| formula | space group | case | theory | volume per atom [Å³/atom] | experiment |
|---|---|---|---|---|---|
| RuP2O6 | C2/c | - | r2SCAN meta-GGA | 12.0 | - |
| FeOs | P4/mmm | no spin | r2SCAN meta-GGA | 12.1 | - |
| NiCuGe | P63/mmc | - | r2SCAN meta-GGA | 12.1 | - |
| Zr4SiN2 | Cmcm | - | r2SCAN meta-GGA | 15.4 | - |
| Zn3(BO3)2 | R-3c | - | HSE06 hybrid DFT | 11.6 | Zn3(BO3)2 (Cc): volume = 11.16 Å³/atom (diffraction) |
| KIr4Al3As | P4/nmm | - | r2SCAN+rVV10 | 16.5 | - |
| Rh2InSb | Fm-3m | - | r2SCAN meta-GGA | 17.0 | - |
| NaSr2(SO4)(SeO4)(OH) | P3121 | - | r2SCAN meta-GGA | 13.5 | - |
| HoInS2 | R-3m | - | r2SCAN+rVV10 | 24.9 | - |
| Y6Hf5N9 | R-3m | - | r2SCAN meta-GGA | 14.5 | - |
| monoclinic Y2O3 | - | - | HSE06 hybrid DFT | 13.7 | Y2O3 (Ia-3): volume = 15.07 Å³/atom (298 K, diffraction) |
| Ag3RhS3 | R-3c | - | HSE06 hybrid DFT | 21.1 | - |
| La2HfTe5 | Pnma | - | r2SCAN+rVV10 | 30.6 | - |
| Ga4SnO8 | C2/m | - | r2SCANh | 11.4 | - |
| MgSc2HfTe6 | P-31m | - | r2SCANh | 30.4 | - |
| ZnUO4 | P21/c | - | r2SCANh | 13.1 | - |